Within HSEsol, hexagonal YBaSi₄ in P6/mmm is found to have a computed band gap of 0.00 eV.
tetragonal CrLaCl₂F₄ in I4/mmm was studied in r²SCAN+rVV10, where its computed band gap equals 2.54 eV.
tetragonal Cr₃Ta₅ in P4/mmm (lattice parameters set to Ta₅Mo₃ values) was studied in OFR2, where its computed band gap equals 0.00 eV.
Within hybrid DFT (HSE06), monoclinic Na₂Se₅ in C2/m (strained +1.5% in shear between [001] and [010]) is found to have a computed band gap of 1.12 eV.
Within evGW0@PBEsol, trigonal Hf₂Al₂BaO₈ in P-3 is found to have a computed band gap of 6.33 eV.
Mo2Ta2S5Se3 in P3m1 (at 3 GPa) was studied in HSE06+D3(BJ), where its computed band gap equals 0.00 eV.
IrSbTe in P213 (-1% biaxial strain in the (111) plane) was studied in rSCAN, where its computed band gap equals 0.81 eV.
Within HSE03, C11b niobium disilicide in I4/mmm (strained +2.25% in shear between [100] and [001]) is found to have a computed band gap of 0.00 eV. Experimentally, unstrained NbSi2 (phase not stated) has a band gap of 0 eV (metallic, no gap).
Within SCAN, La2Ni4ZnTl3 in P-4m2 is found to have a computed band gap of 0.00 eV.
ZnMoO4 in P2/c was studied in hybrid DFT (HSE06), where its computed band gap equals 3.72 eV. In the lab, it shows a band gap of 3.22 eV (wolframite).
NpPd2Si2 in I4/mmm (+1.2% biaxial strain in the (110) plane) was studied in hybrid DFT (HSE06) (remark: not the ground state), where its computed band gap equals 0.00 eV.
trigonal LiRbGeF₆ in P312 (+2% biaxial strain parallel to (11-20)) was studied in PBEsol0, where its computed band gap equals 9.30 eV.
monoclinic Mo₂W₂S₂Te₅Se in Cm (-1.5% biaxial strain parallel to (001)) was studied in r²SCAN+D3(BJ), where its computed band gap equals 0.96 eV.
Within DFT (LDA), orthorhombic GaIn₅As₃Sb₃ in Pmm2 (under biaxial strain of +1.5% in the (100) plane, other dimensions fixed) is found to have a computed band gap of 0.00 eV.
tetragonal Al₇Ni₃Pt₂Rh₂ in P4/mmm was studied in HISS, where its computed band gap equals 0.00 eV.
tetragonal AlCu₄Y₅ in P4/mmm was studied in hybrid DFT (HSE06), where its computed band gap equals 0.00 eV.
orthorhombic Mn₄Sr₂Si₃Ge in Amm2 (under an applied pressure of 8 GPa) was studied in DFT (PBEsol), where its computed band gap equals 0.00 eV.
rhombohedral AuYTe₂ in R-3m was studied in hybrid DFT (HSE06), where its computed band gap equals 0.66 eV.
orthorhombic nitrogen (N) in C222₁ was studied in M06-SX, where its computed band gap equals 10.30 eV. In experiments on N2 (Pa-3), the optical gap is 8.5 eV (film, 6 K, VUV absorption).
Within hybrid DFT (HSE06), rhombohedral TiRe₃S₄Te₄ in R3m is found to have a computed band gap of 0.00 eV.
Within hybrid DFT (HSE06), Ta4Co5P5 in I-4 (at 4 GPa) is found to have a computed band gap of 1.89 eV.
Within HSEsol, V2GaC in P63/mmc (+1.2% biaxial strain in the (10-10) plane) is found to have a computed band gap of 0.00 eV.
rhombohedral OsCsBr₆ in R-3m (under an applied pressure of 1 GPa) was studied in GAM, where its computed band gap equals 0.19 eV.
Within DSH, monoclinic C₁₀F₈ in P2₁/c (under an applied pressure of 1.5 GPa) is found to have a computed band gap of 5.75 eV.